First-principles data

Task: estimate the HSE06+D3(BJ) result for rhombohedral Al2N (R-3m, #166).
Answer: cell volume per atom 11 Å³ per atom

Task: estimate the HSEsol result for hexagonal IrLaZn (P-6m2, #187) (+0.8% uniaxial deformation along [1-100]) (remark: without LO-TO splitting).
Answer: highest-frequency Γ mode without LO–TO splitting 224 cm-1

Task: estimate the DFT-r2SCAN result for cubic CoNi3S4 (P-43m, #215).
Answer: ΔE_f -0.4 eV atom⁻¹

Task: estimate the DFT-HSE06 result for monoclinic Ba6S2Se3Te (C2/m, #12).
Answer: a-axis length 14.79 Å, unit-cell parameter b 6.659 Å, lattice constant c 9.369 Å, mass density 4.750 g cm⁻³, average nearest-neighbor distance ⟨d_NN⟩ 3.241 Å and cell angle beta (conventional cell) 108.4 deg

Task: estimate the DFT-PBEsol result for cubic F6Fr2GaNa (Fm-3m, #225) (remark: doubtful).
Answer: harmonic average of the effective mass of holes over crystal directions 2.911 m0

Q: What does DFT-r2SCAN give for rhombohedral Al2O6SrTi (R-3, #148)?
A: The softest optical mode frequency at q = 0 (negative if unstable) is 99.44 cm-1, the orientation-averaged phonon thermal conductivity at 300 K is 7.817 W/mK, the κ_L perpendicular to c at 300 K is 9.288 W/mK and the Tr(κ_L)/3 at 300 K with zero isotopic mass variance is 7.844 W/mK.

Q: What does DFT-r2SCAN give for Fr2CsK3I6 (C2/m)?
A: The mean distance between the iodine site and the 6 closest atoms is 3.749 Å.

Q: What does DFT-PBEsol give for orthorhombic CoHf2N (Cmcm, #63) (-0.8% uniaxial deformation along [010])?
A: The N(E) within ~0.2 eV of E_F is 0.696 states/eV per atom, the elastic strain energy is 0.722 meV per atom and the uniaxial stress (tension positive) is -2.049 GPa.

Q: What does DFT-r2SCAN give for tetragonal ordered ZnS0.75Se0.25 (P-4m2, #115) (under 16 GPa pressure)?
A: The a-axis length is 3.671 Å, the lattice constant c is 10.35 Å, the mass density is 5.197 g cm⁻³ and the average nearest-neighbor distance ⟨d_NN⟩ is 2.235 Å.

Q: What does AM05 give for orthorhombic B2FePt3 (Fmm2, #42)?
A: The N(E) within ~0.2 eV of E_F is 0.746 states/eV per atom, the near-E_F spin polarization is -47.70 % and the maximum spin magnetic moment on a single atom is 2.521 Bohr magnetons.

Task: estimate the DFT-r2SCAN result for monoclinic HgPb2Se6Sn3 (C2/m, #12) (-1% uniaxial deformation along [010]) (remark: without LO-TO splitting).
Answer: highest-frequency Γ mode without LO–TO splitting 184 cm-1

Q: What does r2SCAN0 give for tetragonal S2SeZn3 (I-4m2, #119) ((100) biaxial strain, ε = -1%)?
A: The calculated band gap is 4.0 eV.

Q: What does optB88-vdW give for tetragonal Al2AuZr (P4/mmm, #123)?
A: The softest optical mode frequency at q = 0 (negative if unstable) is 76.47 cm-1.

Task: estimate the DFT-HSE06 result for cubic Ag3HfS4 (P-43m, #215).
Answer: ΔE_f -0.6 eV atom⁻¹

Q: What does DFT-r2SCAN give for kesterite Cu2Se4SnZn (I-4, #82) (under 1.5 GPa pressure)?
A: The cell volume per atom is 23 Å³ per atom.
As measured, Cu2Se4SnZn (I-42m) at ambient pressure has a volume of 22.93 Å³/atom (diffraction).

Q: What does DFT-r2SCAN give for rhombohedral Al2MgO6Sn (R3, #146) ((0001)-plane biaxial strain: +1.5%, cell clamped out of plane)?
A: The softest optical mode frequency at q = 0 (negative if unstable) is 216.5 cm-1, the orientationally averaged electronic relative permittivity ε_r,∞ is 3.442, the zero-frequency electronic refractive index (directional average) is 1.855 and the optical birefringence (extraordinary minus ordinary) is -0.045.

Q: What does DFT-HSE06 give for rhombohedral HfRh2Sb2Zr (R3m, #160)?
A: The calculated band gap is 1.5 eV.

Task: estimate the PET-MAD-S 1.6 (machine-learned potential) result for wurtzite-stannite Cu2MgSe4Si.
Answer: ΔE_f -0.6 eV atom⁻¹

Task: estimate the SOGGA result for trigonal Al2C4Mo3V3 (P-3m1, #164).
Answer: cell volume per atom 11 Å³ per atom

Q: What does MACE-MPA-0 (machine-learned potential) give for monoclinic Cd4GeO8Sn (C2/m, #12) (remark: without LO-TO splitting)?
A: The highest-frequency Γ mode without LO–TO splitting is 595 cm-1.

Task: estimate the AM05 result for tetragonal Nb2Pt (I4/mcm, #140).
Answer: N(E) within ~0.2 eV of E_F 0.917 states/eV per atom

Task: estimate the PET-OMat-S (machine-learned potential) result for rhombohedral CsScSe2 (R3m, #160) (remark: without LO-TO splitting).
Answer: highest-frequency Γ mode without LO–TO splitting 258 cm-1

Q: What does optPBE-vdW give for Hf2ZrAlC4 (Pmmm)?
A: The ΔE_f is -0.6 eV atom⁻¹.

Task: estimate the optB86b-vdW result for tetragonal Cu2O2Sr (I4_1/amd, #141) (uniaxially strained by +2% along [001], zero transverse strain).
Answer: elastic strain energy 3.335 meV per atom and uniaxial stress (tension positive) 3.774 GPa

Q: What does DFT-PBEsol give for tetragonal AgHfMgZr (P4mm, #99)?
A: The ΔE_f is -0.1 eV atom⁻¹.

Q: What does DFT-r2SCAN give for rhombohedral BeMg2Te5Zn2 (R3m, #160) (-1.2% uniaxial deformation along [1-100])?
A: The low-frequency dielectric constant is 9.

Task: estimate the DD-r2SCANH result for AlSiCN (P3m1) (-2.4% uniaxial strain along [11-20]).
Answer: calculated minimum vertical band gap 5.856 eV

Q: What does DFT-HSE06 give for orthorhombic FO2Pd (C222_1, #20)?
A: The ΔE_f is -0.3 eV atom⁻¹.

Q: What does DFT-HSE06 give for La4Cu2LiZnSi4 (Imm2)?
A: The ΔE_f is -0.7 eV atom⁻¹.

Q: What does AM05 give for alpha-SSn?
A: The softest optical mode frequency at q = 0 (negative if unstable) is 36.50 cm-1.

Q: What does SevenNet-l3i5 (machine-learned potential) give for orthorhombic Mo3Ru (Immm, #71) (remark: without LO-TO splitting)?
A: The highest-frequency Γ mode without LO–TO splitting is 197 cm-1.

Task: estimate the r2SCAN+rVV10 result for rhombohedral SbScSnTe4 (R3m, #160) (+2% uniaxial deformation along [0001]) (remark: without LO-TO splitting).
Answer: highest-frequency Γ mode without LO–TO splitting 233 cm-1